Simulation summary

CoOF (Cm, monoclinic) by r2SCAN+U+rVV10 -> calculated minimum direct energy gap 2.05 eV
BaNiAc2O5 (Immm, orthorhombic) by r2SCAN+U -> calculated minimum direct energy gap 2.72 eV
Ra2AcTaO6 (C2/m, monoclinic) by r2SCANh -> calculated minimum direct energy gap 4.96 eV, density 9.20 g/cm³, energy relative to the most stable decomposition products -17 meV/atom
tetragonal LaOF by r2SCAN0 -> calculated minimum direct energy gap 7.47 eV, density 6.02 g/cm³, energy relative to the most stable decomposition products -60 meV/atom [experimental value: LaOF (phase not stated): density 6.02 g/cm³]
double perovskite Ba2MgWO6 (Fm-3m, cubic) by HSE06 -> calculated minimum direct energy gap 4.47 eV, density 7.24 g/cm³, energy relative to the most stable decomposition products -44 meV/atom
WO2I2 (Imm2) by HSE06 -> calculated minimum direct energy gap 0.71 eV
Ca3ScBN4 (C2/m) by r²SCAN -> calculated minimum direct energy gap 1.56 eV
rhombohedral perovskite CsGeI3 by HSE06 -> calculated minimum direct energy gap 1.03 eV, density 4.62 g/cm³, energy relative to the most stable decomposition products -18 meV/atom [experimental value: band gap 1.63 eV]
Cu2Mg2Se2S (R-3m) by HSEsol -> calculated minimum direct energy gap 1.99 eV, density 4.99 g/cm³, energy relative to the most stable decomposition products 19 meV/atom
Ni(SH)2 (R-3, rhombohedral) by HSE06 -> calculated minimum direct energy gap 2.64 eV
(NH4)2CoCl6 (I4/m, tetragonal) by r2SCAN+rVV10 -> calculated minimum direct energy gap 0.62 eV
SrCoO3 (P63/mmc) by r2SCAN+U -> calculated minimum direct energy gap 1.43 eV
half-Heusler LiAlSi by HSE06 -> calculated minimum direct energy gap 2.29 eV
BaGe3P2S4 (P1, triclinic) by HSE06 -> calculated minimum direct energy gap 2.09 eV
BaP4 (P42/nmc) by HSE06 -> calculated minimum direct energy gap 1.96 eV
RbNaCu2O4 (P21/m) by HSE06 -> calculated minimum direct energy gap 3.07 eV
Na6O(SO4)S (F-43m, cubic) by HSE06 -> calculated minimum direct energy gap 3.07 eV
PbAu2F8 (I4/m) by HSE06 -> calculated minimum direct energy gap 4.01 eV, density 6.20 g/cm³, energy relative to the most stable decomposition products 38 meV/atom
Ca2CdP2 (Cmc21) by HSE06 -> calculated minimum direct energy gap 2.05 eV [experimental value: optical gap 1.98 eV (at an unstated temperature, by optical measurements)]
Ba2SmFe3O8 (P4/mmm, tetragonal) by r2SCAN+U (remark: 4f levels left out) -> calculated minimum direct energy gap 1.73 eV
Na2S (C2/c) by r²SCAN -> calculated minimum direct energy gap 2.40 eV
CsCo2Cl5 (Cmmm, orthorhombic) by r2SCAN+U+rVV10 -> calculated minimum direct energy gap 2.90 eV
NaLuF4 (P3, trigonal) by r2SCAN0 -> calculated minimum direct energy gap 11.19 eV, density 6.64 g/cm³, energy relative to the most stable decomposition products -40 meV/atom
ordered Rb0.5Li0.5AlSe2 (Ima2, orthorhombic) by HSEsol -> calculated minimum direct energy gap 4.05 eV, density 3.09 g/cm³, energy relative to the most stable decomposition products 34 meV/atom
HgIBr (P212121, orthorhombic) by HSE06 -> calculated minimum direct energy gap 2.90 eV [experimental value: HgIBr (alloy, Cmc21): band gap 2.7 eV (approximate absorption edge from UV-vis diffuse reflectance)]
delafossite LuAgO2 by r2SCANh -> calculated minimum direct energy gap 4.22 eV, density 8.39 g/cm³
K2VO(O2)2F (Pnma, orthorhombic) by HSE06 -> calculated minimum direct energy gap 4.47 eV
CsLuHf2O6 (P-31m, trigonal) by HSE06 -> calculated minimum direct energy gap 6.06 eV
LiTaO2 (P63/mmc) by HSE06 -> calculated minimum direct energy gap 2.71 eV
InSe (I-42d) by HSE06 -> calculated minimum direct energy gap 1.92 eV [experimental value: InSe (rhombohedral, R3m): smallest direct gap 1.35 eV]
TaSCl3 (P-1, triclinic) by HSE06 -> calculated minimum direct energy gap 2.96 eV
GeI2 (P41212, tetragonal) by HSE06 -> calculated minimum direct energy gap 2.32 eV [experimental value: GeI2 (P-3m1): band gap 2.59 eV (optical measurement)]